crystal	space group	system	expt.	functional	remark	volume [Å³ per atom]
TaNbN2	Pmm2	at 6 GPa	-	AM05	-	10
Ir3RuSi8	C2/m	-	-	PET-OMat-S (machine-learned potential)	-	16
Au	Fm-3m	-	volume = 16.88 Å³/atom (293 K, diffraction)	EAM (force field)	-	17
Pd4GeSi3	Pm	-	-	revPBE	-	16
Sc6GaN7	Immm	+0.5% biaxial strain in the (001) plane	-	SevenNet-l3i5 (machine-learned potential)	-	11
body-centered tetragonal indium	-	-	volume = 26.14 Å³/atom (diffraction)	PBEsol	-	26
TiPbLiH6	F-43m	-2% biaxial strain in the (001) plane	-	PET-OMat-S (machine-learned potential)	-	11
MnRu2Nb	Fm-3m	-	-	PBE	-	15
B1 potassium chloride	-	-	volume = 30.94 Å³/atom (diffraction)	RPBE	-	36
Ni2CoSi6	Immm	+1% uniaxial strain along [100]	-	PBEsol	-	13
CsCl-type PdMg	-	+2% uniaxial strain along [001]	unstrained PdMg (Pm-3m): volume = 15.78 Å³/atom (diffraction)	r²SCAN	-	16
BiCuF4	R-3m	-	-	PBE	-	15
bismuth monotelluride	R-3m	-1% biaxial strain in the (0001) plane	unstrained BiTe (P-3m1): volume = 33.89 Å³/atom (diffraction)	PBE	-	34
SrNb2C2	P2/m	-3% biaxial strain in the (001) plane	-	PBEsol	-	16
TiGeO4	Cmmm	+1% biaxial strain in the (010) plane	-	rigid-ion Morse (force field)	-	10
Ca2PI	R-3m	-1.2% uniaxial strain along [11-20]	unstrained Ca2PI (R-3m): volume = 29.75 Å³/atom (diffraction)	PBE	-	30
YLuO3	R-3c	-	-	PBE	-	14
SiGe	C2/c	-	-	PET-OMAD-S (machine-learned potential)	-	21
VZrO4	P-4m2	-	-	vdW-DF-cx	-	10
RuVO4	P21/c	-	-	PBEsol	-	9
RuWSi	P-62m	-	-	PET-OMat-S (machine-learned potential)	-	14
BiAlN2	P4/mmm	-	-	PBEsol	-	13
Fe2OSe	I-4m2	-	-	PET-OMat-S (machine-learned potential)	not the ground state	16
Sn2V	Fddd	+0.8% uniaxial strain along [010]	unstrained Sn2V (Fddd): volume = 20.24 Å³/atom (diffraction)	PET-OMAD-S (machine-learned potential)	-	20
MoWN2	Pmm2	-2% uniaxial strain along [100]	-	PBEsol	-	10
AlTi4N3 MAX phase	-	-	volume = 11.33 Å³/atom (diffraction)	PBEsol	-	11
Ni2PtFe	P-6m2	+2.4% uniaxial strain along [1-100]	-	PBE	-	13
TiPt6Si2	P-6	-1% biaxial strain in the (0001) plane	-	r²SCAN	-	15
C15 NaAu2	-	+1.5% uniaxial strain along [110]	unstrained NaAu2 (Fd-3m): volume = 20.16 Å³/atom (diffraction)	PBEsol	-	20
Ge2SiC3	P3m1	-	-	MACE-MPA-0 (machine-learned potential)	-	12
Ni3Tb3Ge4	I-43d	-	-	PBE	-	19
WSSe	P-6m2	+1.6% biaxial strain in the (0001) plane	-	r2SCAN+D3(BJ)	-	20